First-principles data

[HSE06] BaMoPO₆ in P-31c, No. 163, at the lattice parameters of BaMoAsO₆: maximum atom-resolved spin moment = 0.864 μB
[MS-PBEl] Cs2NpCl6 in Fm-3m: maximum atom-resolved spin moment = 3.046 μB
[HLE17] Ba₂PrRuO₆ in P4/mmm, No. 123, under uniaxial strain of +1.5% in the [100] direction: maximum atom-resolved spin moment = 2.035 μB; vs experimental value: unstrained Ba2PrRuO6 (P21/c): ordered moment 2.2 μB (powder, for Pr, 7 K, neutron diffraction)
[HSE06] HfTaV₂O₆ in R3, No. 146: maximum atom-resolved spin moment = 2.504 μB
[PBEsol] Sr₂FeNbO₆ in I4/m, No. 87 (remark: not the ground state): maximum atom-resolved spin moment = 3.904 μB
[PBE+U] Sr₄CoVO₈ in Pmmn, No. 59: maximum atom-resolved spin moment = 2.230 μB
[LDA] Ca₂IrGaO₆ in C2/m, No. 12: maximum atom-resolved spin moment = 0.002 μB, spin polarisation of the electronic states near the Fermi level = -10.24 %
[r2SCAN] Na2CaMnP2O8 in P-3m1: maximum atom-resolved spin moment = 4.555 μB
[MS-PBEl] L10 PtMn, (100)-plane biaxial strain: +3%, cell clamped out of plane: maximum atom-resolved spin moment = 3.922 μB; vs experimental value: unstrained PtMn (tetragonal, P4/mmm): ordered moment 4.3 μB (for Mn, 290 K)
[HSE06] SrGdF₅ in P4/mmm, No. 123: maximum atom-resolved spin moment = 6.841 μB
[PBEsol+SOC] La3MnAlS7 in P63, spins ferromagnetic: maximum atom-resolved spin moment = 4.189 μB, max. abs. orbital moment on a single atom = 0.006 μB
[r2SCAN] Rb₂ReCl₆ in Fm-3m, No. 225, at the lattice parameters of K₂ReCl₆: maximum atom-resolved spin moment = 2.479 μB, median photon energy hν for optical transitions = 9.421 eV
[HISS] CrTa₂CN₂ in I4/mmm, No. 139: maximum atom-resolved spin moment = 2.898 μB
[HSE06] ordered CdMnSe₀.₅Te₁.₅ in P3m1, No. 156, at the lattice parameters of Cd₂Zn₂SeTe₃: maximum atom-resolved spin moment = 4.529 μB
[HSE12s] gamma-MnS in P63mc, at 6 GPa (remark: not the ground state): maximum atom-resolved spin moment = 3.295 μB; vs experimental value: MnS (wurtzite, P63mc) at ambient pressure: ordered moment 5 μB (for Mn)
[WC] LiLa₂RuO₆ in P2₁/c, No. 14: maximum atom-resolved spin moment = 1.793 μB; vs experimental value: ordered moment 2.2 μB (for Ru, give or take 0.2, by neutron diffraction)
[PBEsol+U] PbVO2H in P4/mmm: maximum atom-resolved spin moment = 1.852 μB
[r²SCAN+rVV10] Ba₂MnIn₂O₆ in R-3m, No. 166: maximum atom-resolved spin moment = 2.960 μB
[HSE06+D3(BJ)] Mo2V2STe7 in P3m1, +1% uniaxial strain along [0001]: maximum atom-resolved spin moment = 1.417 μB
[PBEsol] CsRbMgCrH6 in P3m1, spins alternating (0001) planes: maximum atom-resolved spin moment = 1.510 μB, ΔE vs. ferromagnetic start = -0.93 meV per Cr atom
[PBEsol] KCrF₂Cl₂ in P4/mmm, No. 123 (remark: not the ground state): maximum atom-resolved spin moment = 2.348 μB
[PBEsol] Cu₂CrGaO₄ in P-3m1, No. 164, 120-degree spiral spin configuration: maximum atom-resolved spin moment = 2.710 μB, E − E(FM start) = -31.23 meV per Cr atom
[HSE06+D3(BJ)] W₃VSe₈ in P-6m2, No. 187, (10-10)-plane biaxial strain: +1.6%, cell clamped out of plane: maximum atom-resolved spin moment = 1.292 μB
[HSE06] InCrO₂ in C2/m, No. 12: maximum atom-resolved spin moment = 2.846 μB